| Formula | Symmetry | Case | Functional | Remark | Result | expt. |
|---|---|---|---|---|---|---|
| orthorhombic ordered W₀.₅Mo₀.₅Si₂ | No. 65 | (100) surface, 9.1 Å thick film | r2SCAN meta-GGA | - | surface formation energy 2.37 J/m^2 | - |
| monoclinic Fe₆CoNiB₈ (iron cobalt nickel boride) | No. 6 | - | DFT (PBEsol) | - | near-Fermi-level density of states (DOS, window half-width ≈ 0.4 eV) 0.707 states/eV per atom; spin polarisation near the Fermi level -55.63 %; largest local magnetic moment (spin contribution) 1.220 μB; alloy formation enthalpy from the Pmn21 parent compounds Fe₃NiB₄ and Fe₃CoB₄ 0.632 meV atom⁻¹ | - |
| ferroelectric NbLiO₃ | No. 161 | (112̄0) surface, 10.3 Å thick film | DFT (PBEsol) | - | surface formation energy 1.11 J/m^2 | - |
| monoclinic NiNaO₂ | - | (100) surface, 7.5 Å thick film | r2SCAN meta-GGA | - | net magnetic moment μ 0.25 μB per atom | - |
| As2Se3 | - | sheet | LAK | - | IP 5.43 eV | - |
| orthorhombic intermetallic Mg₁₄ZnAl | No. 38 | neutral Mg vacancy (site 5 of 7), 32-atom supercell | DFT (PBEsol) | - | near-Fermi-level density of states (DOS, window half-width ≈ 0.4 eV) 0.404 states/eV per atom | - |
| sinoite (Si₂N₂O) | - | (110) surface, 18.8 Å thick film | r2SCAN meta-GGA | - | surface formation energy 2.03 J/m^2 | - |
| monoclinic YIn₂Cu₃O₆ (yttrium indium copper oxide) | No. 12 | (010) surface, 5.1 Å thick film | DFT (PBEsol) | - | IP 4.79 eV | - |
| orthorhombic Ta₂O₅ (tantalum oxide) | No. 55 | neutral native Ta interstitial, 28-atom supercell | DFT (PBEsol) | - | displacement d_max of the most displaced host atom 0.604 Å | - |
| orthorhombic Ti₃MoN₂ (titanium molybdenum nitride) | No. 44 | (010) surface, 8.3 Å thick film | DFT (PBEsol) | - | surface formation energy 2.11 J/m^2 | - |
| ordered Sc₀.₅In₀.₅N | - | film, in (112̄0) orientation,, thickness ~7 Å, Y replacing the outermost Sc atoms | r²SCAN+rVV10 | - | electron affinity χ 2.79 eV | - |
| rhombohedral MoS₂ | - | 2D sheet, 2 monolayers | r2SCAN meta-GGA | doubtful | electron affinity χ 4.21 eV | MoS2 (P63/mmc): electron affinity 4 eV |
| monoclinic YSc₇N₈ (yttrium scandium nitride) | No. 12 | - | AM05 | - | near-Fermi-level density of states (DOS, window half-width ≈ 0.4 eV) 0.042 states/eV per atom | - |
| rhombohedral GaAlO₃ (gallium aluminum oxide) | No. 160 | 2D sheet, 2 monolayers | LDA+SOC | doubtful | work function 8.65 eV | - |
| tetragonal intermetallic TiVMnCo | No. 99 | (110) surface, 6.2 Å thick film | DFT (PBEsol) | doubtful: it includes the strain energy of another functional's geometry | surface formation energy 2.87 J/m^2 | - |
| trigonal GaAl₂Sb₃ (gallium aluminum antimonide) | No. 156 | neutral Al vacancy (site 1 of 2), supercell size: 24 atoms, reference: pure elements | DFT (PBE) | - | energy of formation 2.20 eV | - |
| cubic intermetallic FeCo₃ | No. 221 | (111) surface, 6.0 Å thick film | r2SCAN meta-GGA | - | work function 4.98 eV | - |
| GaLuO3 | Cm | neutral Ga vacancy (4-fold site), 30-atom cell | WC | - | net spin magnetization integrated over the cell 3 μB; largest local magnetic moment (spin contribution) 0.568 μB | - |
| rhombohedral Zn₂PI | No. 160 | 2D sheet, 3 monolayers | HSE06+D3(BJ) | - | calculated energy gap 1.84 eV | - |
| orthorhombic PdNiSi₂ (palladium nickel silicide) | No. 59 | - | PET-OMat-S (machine-learned potential) | - | compression modulus 159 GPa | - |
| tetragonal ordered Hf₀.₅Ti₀.₅O₂ | No. 119 | (100) surface, 5.9 Å thick film | PBE+U | - | IP 6.43 eV | - |
| cubic Pt | No. 225 | - | DFT (PBEsol) | - | unit-cell parameter a 3.912 Å; mass per unit volume 21.64 g/cm^3; average nearest-neighbor distance 2.767 Å; avg. distance from Pt to its 12 NNs 2.767 Å | a = 3.924 Å (fcc), density 21.45 g/cm³ (native platinum) |
| rhombohedral AlP (aluminum phosphide) | No. 166 | - | revTPSS | - | volume per atom 21.2 Å³/atom | - |
| rhombohedral CdCl₂ (cadmium chloride) | No. 166 | 2D sheet, 2 monolayers | PBE+D3(BJ) | - | average nearest-neighbor distance 2.654 Å; out-of-plane distance between the outermost atoms 8.794 Å; mean interlayer d-spacing 5.893 Å | - |